| Compound | Symmetry | experiment | Theory | Cell volume per atom [Å3/atom] |
|---|---|---|---|---|
| BiMnO3 | R3c | - | SevenNet-l3i5 (machine-learned potential) | 12.8 |
| wolfram | - | volume = 15.85 Å³/atom (298 K, diffraction) | DFT-PBEsol | 15.7 |
| rock-salt YN | Fm-3m | volume = 14.65 Å³/atom (diffraction) | DFT-PBEsol | 14.2 |
| Zn3SSe2 | I-4m2 | - | SevenNet-0 (machine-learned potential) | 22.5 |